With r²SCAN, we obtain for strontium dicarbide-I (+1.5% uniaxial strain along [110]) a V/N of 19.3 Å^3/atom. Experimentally, unstrained SrC2 (I4/mmm) has a volume of 19.09 Å³/atom (diffraction).

With MACE-MPA-0 (machine-learned potential), we obtain for cubic potassium copper trifluoride a V/N of 13.7 Å^3/atom. Experiment gives KCuF3 (I4/mcm) a volume of 13.49 Å³/atom (diffraction).

With MACE-MPA-0 (machine-learned potential), we obtain for Al<sub>2</sub>LuLaO<sub>6</sub> (Pmma, #51) (Pmma order with 67% unlike pairs) a V/N of 10.6 Å^3/atom.

With r²SCAN+rVV10, we obtain for AlB<sub>2</sub>N<sub>3</sub> (Fmm2, #42) a V/N of 10.0 Å^3/atom.

Calculations on In<sub>2</sub>Ga<sub>3</sub>N<sub>5</sub> (R-3m, #166) with PET-OMat-S (machine-learned potential) yield a V/N of 11.1 Å^3/atom.

Calculations on AlInSc<sub>2</sub>O<sub>6</sub> (R3, #146) (R3 order with 23% unlike pairs) with DFT-LDA yield a V/N of 10.8 Å^3/atom.

Calculations on corundum-type gallium(III) oxide with GFN1-xTB (tight binding) yield a V/N of 10.4 Å^3/atom. In the lab, Ga2O3 (C2/m) shows a volume of 10.44 Å³/atom (273 K, diffraction).

With GGA-PBE, we obtain for Mo<sub>3</sub>C (Cmcm, #63) (at 6 GPa) a V/N of 12.7 Å^3/atom.

With r²SCAN, we obtain for Mo<sub>3</sub>W<sub>2</sub>Ta<sub>2</sub> (C2/m, #12) (-2.4% biaxial strain in the (001) plane) a V/N of 16.0 Å^3/atom.

Calculations on bcc tantalum metal with GGA-PBEsol yield a V/N of 17.7 Å^3/atom. In experiments on Ta (Im-3m), the volume is 18.06 Å³/atom (diffraction).

With vdW-DF-cx, we obtain for Pd<sub>4</sub>HfTe<sub>5</sub>Se<sub>5</sub> (P3m1, #156) a V/N of 23.4 Å^3/atom.

With GGA-PBEsol, we obtain for TiTaO<sub>4</sub> (Cmmm, #65) a V/N of 11.1 Å^3/atom.

Calculations on η-Cu2In (P63/mmc) with GGA-PBEsol yield a V/N of 14.7 Å^3/atom.

Calculations on delta-tungsten mononitride (P-6m2, #187) (+1.2% biaxial strain in the (0001) plane) with PET-MAD-S 1.6 (machine-learned potential) yield a V/N of 10.3 Å^3/atom. When unstrained WN (P-6m2) is measured, the volume is 10.23 Å³/atom (diffraction).

Calculations on Sn<sub>2</sub>STe (Cm, #8) with r²SCAN yield a V/N of 29.2 Å^3/atom.

With GGA-PBEsol, we obtain for Pb<sub>3</sub>CdTe<sub>4</sub> (Pm-3m, #221) (+0.8% biaxial strain in the (001) plane) a V/N of 32.3 Å^3/atom.

With DFT-LDA, we obtain for SnGe<sub>6</sub>C (P3m1, #156) a V/N of 21.0 Å^3/atom.

With CHGNet 0.3.0 (machine-learned potential), we obtain for Ru2Co2NiSi10 (R3m) (+1% biaxial strain in the (0001) plane) a V/N of 14.0 Å^3/atom.

Calculations on SnPb (I-4m2, #119) with PET-MAD-S 1.6 (machine-learned potential) yield a V/N of 30.3 Å^3/atom.

Calculations on SnTi<sub>2</sub>Ba<sub>3</sub>O<sub>9</sub> (Amm2, #38) (+1.6% uniaxial strain along [001]) with GGA-PBE yield a V/N of 13.7 Å^3/atom.

With PBE+D3(BJ), we obtain for MoSSe (P-6m2, #187) (-2.25% biaxial strain in the (0001) plane) a V/N of 17.7 Å^3/atom.

With PET-OMat-S (machine-learned potential), we obtain for L10 FeNi (P4/mmm) (-3% uniaxial strain along [110]) a V/N of 11.1 Å^3/atom. When unstrained FeNi (P4/mmm) is measured, the volume is 11.49 Å³/atom (diffraction).

Calculations on TiAgSc<sub>2</sub>N<sub>4</sub> (P-6m2, #187) (-1% biaxial strain in the (0001) plane) with GGA-PBE yield a V/N of 13.0 Å^3/atom.

With r²SCAN, we obtain for C15 MgZn2 (Fd-3m) a V/N of 16.0 Å^3/atom. Experiment gives MgZn2 (P63/mmc) a volume of 16.23 Å³/atom (diffraction).

Calculations on zirconium orthosilicate (F222, #22) with GGA-PBEsol yield a V/N of 19.0 Å^3/atom. Measurements on ZrSiO4 (I41/amd) find a volume of 10.99 Å³/atom (diffraction).

With SevenNet-0 (machine-learned potential), we obtain for beta-LiAg (Pm-3m, #221) a V/N of 16.1 Å^3/atom. Experimentally, LiAg (Pm-3m) has a volume of 15.90 Å³/atom (diffraction).

Calculations on Cu<sub>2</sub>GdLaO<sub>4</sub> (C2/m, #12) with SevenNet-0 (machine-learned potential) yield a V/N of 17.3 Å^3/atom.

With PBE+U, we obtain for SnPd<sub>2</sub>Gd<sub>2</sub> (P4/mbm, #127) a V/N of 22.9 Å^3/atom.

Calculations on Ni2Cu3 (C2/m) (-2% biaxial strain in the (001) plane) with MACE-MPA-0 (machine-learned potential) yield a V/N of 11.3 Å^3/atom.

With GGA-PBE, we obtain for Hf2ZrTaO8 (Pmm2) a V/N of 11.2 Å^3/atom.

Calculations on orthorhombic silicon disulfide with PBE+D3(BJ) yield a V/N of 23.7 Å^3/atom. When it is measured, the volume is 24.65 Å³/atom (diffraction).

Calculations on Ni<sub>6</sub>CoFe (P4/mmm, #123) with SevenNet-l3i5 (machine-learned potential) yield a V/N of 10.9 Å^3/atom.